{"formula": "TiSb2 (titanium diantimonide)", "case": "(101)-oriented film, about 11 Å thick, with Pb for the outermost Sb", "xc": "PBE", "computed E_gap [eV]": 0.0}
{"formula": "wurtzite AlN", "sg": "P63mc", "case": "(10-10) surface, 8.1 Å film", "xc": "PBE+D3", "computed E_gap [eV]": 2.7, "lab value": "bulk AlN (wurtzite, P63mc): band gap 6.0 eV (300 K)"}
{"formula": "cuprite-type argentous oxide", "case": "(1 1 1) facet, 10.7 Å film", "xc": "HSE06@PBE", "computed E_gap [eV]": 1.4, "lab value": "bulk Ag2O (Pn-3m): band gap 1.2 eV"}
{"formula": "δ-gallium(II) selenide", "sg": "P63mc", "xc": "PBE+D4", "computed E_gap [eV]": 0.8, "lab value": "GaSe (P63mc): band gap 3.5 eV (film, 1 layer, 77 K, scanning tunnelling spectroscopy)"}
{"formula": "ordered Sn0.25Si0.75", "sg": "P3m1", "case": "(11-20) facet, 8.0 Å film, hydrogen-capped", "xc": "HSEsol", "computed E_gap [eV]": 2.1}
{"formula": "Al2NiMn", "sg": "P4/mmm", "case": "(1 1 0) facet, 4.0 Å film", "xc": "LDA", "computed E_gap [eV]": 0.0}
{"formula": "SrCa2F6", "case": "(110) film, about 10 Å thick ({111} on the underlying cubic axes), with Cl for the outermost F", "xc": "PBE0@PBE", "computed E_gap [eV]": 7.6}
{"formula": "rock-salt CsCl", "sg": "Fm-3m", "xc": "HSE06", "computed E_gap [eV]": 6.3, "lab value": "CsCl (Pm-3m): band gap 8.3 eV"}
{"formula": "BiSnSbTe4", "sg": "R3m", "xc": "HSE06", "computed E_gap [eV]": 0.5}
{"formula": "MoSeTe", "sg": "P-3m1", "xc": "HSE06@PBE", "computed E_gap [eV]": 0.9}
{"formula": "BeCl2 (beryllium chloride)", "sg": "P-3m1", "case": "2D sheet, 1 layer", "xc": "HSE06", "computed E_gap [eV]": 7.3}
{"formula": "beta-tin(IV) nitride", "xc": "HSEsol", "computed E_gap [eV]": 1.3, "lab value": "Sn3N4 (γ, spinel, Fd-3m): band gap 1.55 eV"}
{"formula": "Ga2InSb3Te9", "case": "2D sheet", "xc": "PBEsol", "computed E_gap [eV]": 0.0}
{"formula": "gamma-P3N5", "sg": "Imm2", "xc": "optB88-vdW", "computed E_gap [eV]": 2.8, "lab value": "P3N5 (amorphous): optical gap 5.1 eV (film, approximate value)"}
{"formula": "Te5Se", "sg": "C2", "case": "(1 0 0) facet, 5.8 Å film", "xc": "HSE06@PBE", "computed E_gap [eV]": 0.4}
{"formula": "Hf2ZrS4TeSe", "sg": "Cm", "xc": "LDA", "computed E_gap [eV]": 0.2}
{"formula": "alpha-quartz germanium oxide", "sg": "P3221", "xc": "PBE0@PBE", "computed E_gap [eV]": 5.8, "lab value": "band gap 6.6 eV (hexagonal, quartz type)"}
{"formula": "zinc-blende gallium(III) nitride", "case": "(1 1 0) facet, 9.5 Å film", "xc": "PBEsol+D3(BJ)", "computed E_gap [eV]": 1.8, "lab value": "bulk GaN (cubic, F-43m): band gap 3.3 eV"}
{"formula": "ordered Hf0.75Zr0.25S0.5SeTe0.5", "case": "2D sheet", "xc": "HSEsol", "computed E_gap [eV]": 0.7}
{"formula": "HfO2 (hafnium dioxide)", "sg": "P-3m1", "case": "2D sheet, 2 layers", "xc": "HSE06@PBE", "computed E_gap [eV]": 6.5, "lab value": "bulk HfO2 (phase not stated): band gap 5.8 eV (approximate value)"}
{"formula": "PdPtSe2S2", "sg": "P-1", "xc": "HSE06", "computed E_gap [eV]": 1.3}
{"formula": "CuGaBr4", "sg": "P2/m", "case": "sheet, 1 layer", "xc": "HSE06", "computed E_gap [eV]": 1.7}
{"formula": "α-GeSe", "sg": "Pnma", "case": "sheet, 1 layer", "xc": "r2SCAN", "computed E_gap [eV]": 1.3, "lab value": "GeSe (Pnma): band gap 1.26 eV (nanostructure, 4 layers, diffuse reflectance)"}
{"formula": "Cu (copper)", "case": "(3 1 1) facet, 4.3 Å film", "xc": "LDA", "computed E_gap [eV]": 0.0, "lab value": "bulk Cu (Fm-3m): band gap 0 eV (a metal, no gap)"}
{"formula": "LiZrNbCu", "sg": "Pmm2", "case": "(010) surface, 19.5 Å film", "xc": "r2SCAN", "computed E_gap [eV]": 0.0}
{"formula": "3C-silicon carbide", "case": "(1 1 0) facet, 6.2 Å film, hydrogen-capped", "xc": "r2SCAN", "computed E_gap [eV]": 2.9, "lab value": "bulk SiC (β (cubic, 3C), F-43m): band gap 2.3 eV"}
{"formula": "NiW", "sg": "P4/mmm", "case": "(1 1 0) facet, 11.3 Å film", "xc": "LDA (VWN)", "computed E_gap [eV]": 0.0}
{"formula": "ordered AlP0.75As0.25", "sg": "R3m", "case": "(11-20) facet, 7.9 Å film", "xc": "HSE06", "computed E_gap [eV]": 2.0}
{"formula": "Pb3SSeTe", "sg": "I4mm", "case": "(1 0 0) facet, 8.7 Å film", "xc": "HSE06", "computed E_gap [eV]": 1.2}
{"formula": "ordered Al0.75Ga0.25N", "sg": "Cm", "xc": "HSE06", "computed E_gap [eV]": 4.7, "lab value": "Al0.75Ga0.25N (alloy, wurtzite, P63mc): band gap 5.25 eV (film, 300 K, deep-UV photoluminescence)"}
{"formula": "ordered Hf0.25Ti0.5Zr0.25Se1.75Te0.25", "case": "2D sheet", "xc": "PBEsol", "computed E_gap [eV]": 0.0}
{"formula": "Pt2ZrSe3Te3", "sg": "Cm", "case": "2D sheet, 1 layer", "xc": "rev-vdW-DF2", "remark": "doubtful: the gap is so narrow that the bands may be crossed or inverted", "computed E_gap [eV]": 0.1}